Q: What does HSE06 give for chalcopyrite CuGaSe2 in I-42d?
A: The theoretical smallest direct gap is 1.35 eV and the theoretical SOC-corrected band gap is 1.29 eV.
In the lab, it shows a band gap of 1.67 eV (chalcopyrite, direct) and a band gap of 1.7 eV (experimental value quoted from Samanta).

Task: estimate the HSE06 result for 3R-YCuO2.
Answer: theoretical bandgap 3.92 eV
Measurements on YCuO2 (phase not stated) find an optical gap of 3.5 eV.